1. Cr₂Ca₂O₅ in Pbam: HSE (remark: not the ground state) computed band gap 1.77 eV
2. Al₂Ga₂N₃P in P3m1: GGA-PBE energy of formation -0.65 eV per atom
3. In₅P₃As₂ in Imm2: GGA-PBE (remark: doubtful: it includes the strain energy of another functional's geometry) energy of formation -0.24 eV per atom
4. SnWTe₄ in P6̄m2: DFT-LDA energy of formation 0.00 eV per atom
5. zinc-blende ZnS in F-43m, -2.4% biaxial strain in the (001) plane: PET-OMat-S (machine-learned potential) (remark: without LO-TO splitting) top optical phonon 274 cm⁻¹ [observed: unstrained ZnS (F-43m): highest zone-centre phonon = 277 cm⁻¹ (Raman scattering at room temperature)]
6. SnTiSi₂O₈ in C2: GGA-PBEsol energy of formation -2.46 eV per atom
7. 4H-SiC in P63mc: r²SCAN computed band gap 2.62 eV [observed: band gap = 3.26 eV (4H, below 5 K)]
8. manganese monosulfide (MnS) in R3̄m: PBEsol+U largest spin moment on one atom 4.431 μB [observed: MnS (Fm-3m): ordered moment = 4.54 μB (for Mn, at 4.2 K, by neutron diffraction)]
9. Zn₁₅EuEr₄ in R3̄m: PBE+U volume 19.4 Å³ per atom
10. MnSc₃Ge₃ in Pnma: GGA-PBE lattice constant a 12.03 Å, lattice constant b 4.005 Å, lattice constant c 10.61 Å
11. hafnium(III) nitride (HfN) in Fm3̄m, in the TiN lattice: GGA-PBEsol density of states within about 0.2 eV of the Fermi level 0.239 states/eV per atom, mean Fermi velocity 13.04 10⁵ m/s
12. zirconium orthogermanate (ZrGeO₄) in I4̄m2, (110) biaxial strain, ε = +4.5%: DFT-LDA volume 12.6 Å³ per atom [observed: unstrained ZrGeO4 (I41/a): volume = 10.41 Å³/atom (diffraction)]